1. beta-magnesium molybdate: r2SCAN calculated smallest direct gap 4.15 eV; vs measured: optical gap 4.97 eV (the energy at which the edge's Urbach tails converge, from 100 to 500 K, by optical absorption, on a single crystal)
2. cubic double perovskite barium magnesium tungstate, on the r2SCAN structure: G0W0@HSE06 calculated E_gap 5.07 eV
3. USi3 (uranium trisilicide) (space group Pm-3m): AM05 spin moment at the U site 0.00 μ_B
4. C15 LuRh2 (space group Fd-3m): vdW-DF-cx lattice constant a 7.380 Å; vs measured: a = 7.412 Å (C15 Cu2Mg type)
5. tetragonal silver indium sulfide: BLYP average volume per atom 27.0 Å³ per atom; vs measured: volume 24.16 Å³/atom (diffraction)
6. Ni3P (trinickel phosphide) (space group I-4): PBE0 spin moment at the Ni site 0.00 μ_B
7. pyrite-type manganese disulfide: r2SCAN+D3 (remark: D3 may have made this false) spin moment at the Mn site 4.24 μ_B; vs measured: ordered moment 5 μB (for Mn, 4.2 K)
8. SrMgSnSe4 (space group Fdd2): PBE average volume per atom 29.8 Å³ per atom; vs measured: volume 28.47 Å³/atom (293 K, diffraction)
9. CrS (space group C2/c): PBE+U spin moment at the Cr site 3.44 μ_B; vs measured: ordered moment 3.4 μB (for Cr, 77 K)
10. La3LuSe6 (space group Pnnm): BEEF-vdW average volume per atom 28.0 Å³ per atom; vs measured: volume 26.68 Å³/atom (193 K, diffraction)
11. CaF2 (space group Fm-3m): MS2 average volume per atom 13.5 Å³ per atom; vs measured: volume 13.59 Å³/atom (diffraction)
12. goslarite (ZnSO4·7H2O): PBEsol shear modulus of a randomly oriented polycrystal 13.2 GPa, orientation-averaged Young's modulus 34.4 GPa, effective isotropic Poisson ratio 0.304, c11 44.5 GPa, c12 22.6 GPa, c13 22.1 GPa
13. chalcopyrite copper gallium diselenide: revTPSS bulk modulus B_0 67 GPa; vs measured: bulk modulus 71 GPa (chalcopyrite)
14. AlCl3 (space group C2/m): vdW-DF-cx lattice constant a 5.937 Å, b 10.279 Å, c lattice constant 6.222 Å, unit-cell angle β 108.09 °; vs measured: a = 5.914, b = 10.234, c = 6.148 Å (diffraction structure refinement, on the paper's own axes)
15. LiLuF4 (lithium lutetium fluoride) (space group I41/a): PBE0 calculated smallest direct gap 10.79 eV; vs measured: band gap 10.4 eV (scheelite, single crystal)
16. BaFe2Se3 (space group Pnma): optB86b-vdW (remark: in its own antiferromagnetic order) magnetic moment per atom 0.00 Bohr magnetons per atom